Calculated properties

[DFT (PBEsol)] ZrIrNiSi2 (I-4m2): calculated energy gap = 0.0 eV
[rMS-RPBEl] CoFeSrP2 (I-4m2): DOS within ~0.2 eV of EF = 0.371 states/eV per atom
[r2SCAN+D3(BJ)-ATM] TaZr3C2N2 (R-3m), (0001) biaxial strain, ε∥ = +3%, ε⊥ = 0: calculated energy gap = 0.0 eV
[rMS-RPBEl] wurtzite BeO (P63mc), +2% biaxial strain in the (10-10) plane: V/N = 7 Å³/atom; vs experiment: unstrained BeO (P63mc): volume 6.90 Å³/atom (diffraction)
[r2SCAN+rVV10+SOC] HgCd3S2Te2 (P3m1), +1% axial strain in the [0001] direction: V/N = 30 Å³/atom
[HSE06+D3(BJ)] Pt2HfSe6 (P-3m1), pressure: 8 GPa: V/N = 19 Å³/atom
[HSE06 hybrid DFT] BeC2 (P4_2/mnm): calculated energy gap = 2.7 eV
[HSE06 hybrid DFT] Ir2Ti2La (I4/mmm): B0 = 146 GPa